{"compound": "ZrTaCSn", "space_group": "#164", "system": "(10-10) slab, film thickness 11.4 Å", "method": "vdW-DF-C09", "work function [eV]": 3.20}
{"compound": "wolframite-type ScTaO4", "space_group": "P2/c", "system": "Lu substituting for Ta, 1 in 4", "method": "r²SCAN+rVV10", "total magnetization of the cell [μ_B]": 2, "maximum atom-resolved spin moment [μ_B]": 0.609}
{"compound": "TiNbGaAl", "space_group": "#47", "system": "Sn incorporated on the Al sublattice (SnAl), 1 out of 8", "method": "DFT-LDA", "average DOS within approximately ±0.4 eV of the Fermi level [states/eV per atom]": 0.573}
{"compound": "YCu2Si2", "system": "(100) film, about 8 Å thick, with Ni for the outermost Cu", "method": "HSE06 hybrid DFT", "average DOS within approximately ±0.2 eV of the Fermi level [states/eV per atom]": 0.534}
{"compound": "monoclinic As2Se3", "space_group": "#14", "system": "Ga incorporated on the As sublattice (GaAs) (site 1 of 2), 1 out of 16", "method": "HSE06+D3(BJ)", "calculated largest gap near EF [eV]": 1.913, "calculated energy of the lowest unoccupied state relative to the highest occupied state [eV]": 1.913, "expt.": "undoped As2Se3 (P21/c): band gap = 1.99 eV (single crystal, 10 K, electroabsorption)"}
{"compound": "Cu2CoIrS4", "space_group": "#6", "method": "DFT-LDA", "orientationally averaged effective hole mass (harmonic average) [m₀]": 0.982}
{"compound": "SrSnF6", "space_group": "#225", "system": "In incorporated on the Sn sublattice (InSn), 1 out of 4", "method": "DD-RSH-CAM", "calculated largest gap near EF [eV]": 6.578, "total magnetization of the cell [μ_B]": 1, "maximum atom-resolved spin moment [μ_B]": 0.148}
{"compound": "CsCl-type RuSi", "method": "HSE12s", "average DOS within approximately ±0.4 eV of the Fermi level [states/eV per atom]": 0.103}